First-principles data

| compound | space group | system | functional | result | expt. |
|---|---|---|---|---|---|
| scandium(III) sulfide (Sc2S3) | Fddd | - | HSE06 | calculated minimum direct energy gap 2.02 eV | optical gap = 2.53 eV (at an unstated temperature, by diffuse reflectance, on a powder) |
| LiCaPb | P-6m2 | - | r2SCAN | formation energy per atom -0.6 eV atom⁻¹ | - |
| Ba2YInSe5 | Cmc2_1 | - | r2SCAN+rVV10 | theoretical density 5.42 g/cc; energy above the lowest-energy combination of other phases -9 meV per atom; E_coh 4.71 eV atom⁻¹ | - |
| BaCu2GeS4 | P3121 | temperature: 900, bands: hse06, doping: 19 | r2SCAN's bands fitted to HSE06's (with spin-orbit coupling) | band gap (+) or band overlap (−) of the band structure used, in HSE06 with SOC 2.36 eV | - |
| Ti5Sn2 | C2/m | - | r2SCAN | elastic shear modulus 59 GPa; Young's modulus 151 GPa | - |
| Cu2Te3 | Pmma | - | r2SCAN | theoretical density 6.76 g/cc; energy above the lowest-energy combination of other phases 86 meV per atom; E_coh 2.91 eV atom⁻¹; Fermi-level density of states 0.62 per eV per atom | - |
| Er2Cu9Ti12O36 | P-3 | - | r2SCAN+U | elastic shear modulus 116 GPa; Young's modulus 298 GPa | - |
| Y2InGe2 | P4/mbm | - | r2SCAN, from the optical spectrum | free-carrier plasma energy 3.62 eV | - |